First-principles data

r2SCAN+rVV10 gives an Al_{Si} center (site 6 of 8) in tin silicide SnSi2 (P3m1) (1 out of 32) (remark: doubtful) a substitution energy of 0.03 eV.
DFT (PBEsol) gives the (010) surface of PbSi3CGe3 (Cm) (11.5 Å film) a mean distance to the nearest neighbour of 2.171 Å, a distance between the film's outermost nuclei of 9.913 Å and a shortest distance between two atoms of 1.829 Å.
DFT-LDA predicts that a Sn_{P} center (site 1 of 2) in Al3InGa2P3As3 (Cm) (1 out of 9) (remark: doubtful: it includes the strain energy of another functional's geometry) has a substitution energy of 2.08 eV.
r2SCAN+D3(BJ)-ATM gives BaLi2GeSe4 (I-42m) an elastic Debye temperature of 240.6 K.
DFT (PBEsol) predicts that the (100) surface of hafnium zirconium carbide Hf4ZrC5 (C2/m) (d_slab = 14.1 Å) has a work function of 3.83 eV.
DFT-LDA predicts that the (010) surface of iron aluminum silicide Fe3Al2Si3 (P-1) (d_slab = 11.8 Å) (remark: doubtful: it includes the strain energy of another functional's geometry) has a surface energy of 2.19 J/m².
PET-MAD-S 1.6+D3(BJ) (machine-learned potential) gives the (110) surface of NbNO (I41md) (4.2 Å film) a surface energy of 2.03 J/m².
Stillinger-Weber (force field) gives Zn5S2Se2Te (I-4m2) a shear modulus (Hill average) of 30.49 GPa, a Young's modulus (Hill average) of 81.64 GPa, an elastic constant C11 of 143.5 GPa, an elastic constant C12 of 55.37 GPa, an elastic constant C13 of 65.07 GPa and an elastic constant C33 of 106.4 GPa.
PBEsol+D3(BJ) gives the aluminum indium gallium arsenide AlInGaAs3 (P1) (remark: doubtful: it includes the strain energy of another functional's geometry) an energy of mixing from In2GaAs3 and Al2GaAs3 in the Cc structure of 0.545 meV/atom.
PET-OMAD-S+D3(BJ) (machine-learned potential) predicts that the (100) surface of palladium phosphide PdP2 (C2/c) (d_slab = 5.9 Å) has a surface energy of 1.39 J/m².
DFT (PBE) predicts that PdNiGeSi(100) surface (Pmn21) (d_slab = 3.5 Å) has a work function of 4.64 eV.
vdW-DF-C09 gives GeSiO4(001) surface (P2/c) (d_slab = 7.0 Å) (remark: doubtful: it includes the strain energy of another functional's geometry) a surface energy of 2.11 J/m².
PBE+D3(BJ) gives Hf3ZrN4Cl4 (Cm) a mean electron mass of 0.94 electron masses.
DFT (PBEsol) gives a neutral Ta vacancy in TaNbCo4 (F-43m) (24-atom cell) a mean outward shift of the defect site's first shell of neighbours of -0.051 Å and a largest shift of a host atom of 0.314 Å.
DFT (PBEsol) gives the (11-20) surface of lanthanum scandium aluminum oxide La2ScAlO6 (R-3) (d_slab = 8.3 Å) an ionization potential of 5.91 eV.
PET-MAD-S 1.6 (machine-learned potential) gives ZrTiGeSi3(100) surface (C2) (d_slab = 6.5 Å) a surface energy of 1.59 J/m².
r2SCAN meta-GGA predicts that Bi substituting for Sn in HfSnSiGeO8 (Imm2) (1 in 4) (remark: doubtful) has a net spin moment of the cell of 0.926 μB.
MACE-MPA-0+D3(BJ) (machine-learned potential) predicts that delafossite CuInO2(10-10) surface (d_slab = 3.8 Å) has a surface energy of 1.22 J/m².
DFT (PBE) gives cubic K2PtBr6 a calculated widest gap near the Fermi level of 0.822 eV and a calculated gap between filled and empty levels of 0.822 eV.
r2SCAN meta-GGA gives NiCu5 intermetallic (C2/m) a density of states within about 0.2 eV of the Fermi level of 0.422 states/eV per atom.
DFT (PBEsol) gives delafossite PdCoO2(11-20) surface (R-3m) (d_slab = 7.0 Å) a work function of 4.67 eV. In the lab, PdCoO2 (R-3m) shows a work function of 7.8 eV (single crystal, (0001) face, scanning tunnelling microscopy).
HSE06@PBE predicts that a nanosheet of In2TeSe (R3m) (1 ML) has a calculated band gap of 1.78 eV.
PBE+D3 gives the aluminum gallium arsenide Al3GaAs4 (P-43m) an energy of formation of -0.45 eV per atom.
PBEsol+D3(BJ) gives an O_{i}⁰ center in aluminum nitride AlN (48-atom host supercell, chemical potentials taken from the elemental phases) (remark: doubtful: it includes the strain energy of another functional's geometry) a defect formation energy of 1.07 eV.
AM05 gives the (10-10) surface of tantalum nitride TaN (P63/mmc) (d_slab = 7.7 Å) a work function of 3.39 eV. Experiment gives TaN (phase not stated) a work function of 4.3 eV (film, approximate, gate metal).
DFT (PBEsol) predicts that the (100) surface of CoCuAl2 intermetallic (Pmn21) (d_slab = 8.3 Å) has a work function of 4.65 eV.
MACE-MPA-0 (machine-learned potential) gives a V_{Li}⁰ center (site 1 of 3) in Li5SbO5 (C2/m) (44-atom host supercell, chemical potentials taken from the elemental phases) a defect formation energy of 3.18 eV.
MS2 predicts that the (100) surface of potassium lithium zinc sulfide KLiZnS2 (I-4m2) (d_slab = 3.9 Å) has an ionization potential of 4.92 eV.
DFT (PBEsol) predicts that a Cl_{S} center in Zr2CS MAX phase (P63/mmc) (doped with 12.5% chlorine) has a lattice constant a of 3.388 Å, a lattice constant c of 12.14 Å, a mean distance from the doped site to its 6 nearest neighbours of 2.713 Å and a change in volume per atom of 0.313 %.
DFT (PBEsol) gives Pt2GeSi(010) surface (P21/m) (d_slab = 7.3 Å) a surface energy of 1.51 J/m².
PET-OMat-S (machine-learned potential) gives the indium gallium aluminum antimonide InGaAl2Sb4 (Cm) a volume of 31.6 Å³ per atom.
DFT (PBEsol) predicts that TiGeO4(010) surface (Cmmm) (d_slab = 12.9 Å) has an electron affinity of 6.41 eV.